## tetragonal SiGeC₂ (P4̄m2), (100) surface plane, 7.9 Å film with H-terminated surfaces
SCAN results
EA: 2.46 eV

## 1T-HfSe2 (P-3m1), sheet, 2 layers
DFT (LDA) results
EA: 5.31 eV

## corundum-type In₂O₃, (0001) surface plane, film 9.8 angstroms in thickness
HSE06@PBE results
EA: 4.68 eV
observed: In2O3 (Ia-3): electron affinity = 4.5 eV

## 4H-SnS₂, two-dimensional crystal, thickness 1 layer
HSE06@PBE results
EA: 4.94 eV
observed: SnS2 (P-3m1): electron affinity = 4.16 eV (single crystal, 300 K, slight surface contamination, possible band bending, XPS and IPES)

## orthorhombic Sb₂Se₃ (Pnma), two-dimensional crystal, thickness 1 layer
PBE+D3(BJ) results
EA: 4.35 eV
observed: Sb2Se3 (Pnma): electron affinity = 4.15 eV

## Zr4CAs4 (I4/mmm), (100) surface, 4.6 Å film
DFT-PBE results
EA: 3.79 eV

## zinc-blende ZnS, (110) surface plane, film 5.8 angstroms in thickness
DFT-r2SCAN results
EA: 3.39 eV
observed: electron affinity = 3.8 eV ((110) face, photoemission ionisation energy minus band gap)

## monoclinic NbLiO₃ (C2/c), (001) surface plane, film 14.7 angstroms in thickness
HSEsol results
EA: 3.12 eV
observed: NbLiO3 (R3c): electron affinity = 1.5 eV

## rhombohedral WS₂, two-dimensional crystal, thickness 1 layer
optB88-vdW results
EA: 4.01 eV

## ZnO, slab cut parallel to the (110) plane, t ≈ 9 Å, outermost Zn atoms replaced with Mg
DFT (LDA) results
EA: 3.79 eV

## MoS2, neutral S-on-Mo antisite in a sheet, under -2.4% of biaxial strain in its plane, 36-atom cell
DFT-PBE results
EA: 5.02 eV

## InGa5Te6 (Cm), sheet, 1 layer
rev-vdW-DF2 results
EA: 3.88 eV

## monoclinic SnGe₂O₆ (C2/c), (001) surface plane, film 8.0 angstroms in thickness
DFT-PBEsol results
EA: 6.00 eV

## rhombohedral AlGaNAs (R3m), (112̄0) surface plane, film 3.6 angstroms in thickness
DFT-PBEsol results
EA: 3.63 eV

## orthorhombic Ga₂PAs (Pmc2₁), (110) surface plane, film 3.4 angstroms in thickness
PW91 results
EA: 3.50 eV

## hexagonal MoTe₂, two-dimensional crystal, layer count 2
rev-vdW-DF2 results
EA: 4.08 eV
observed: MoTe2 (P63/mmc): electron affinity = 4.14 eV (film, 5.6 nm, UPS valence edge combined with the Tauc gap)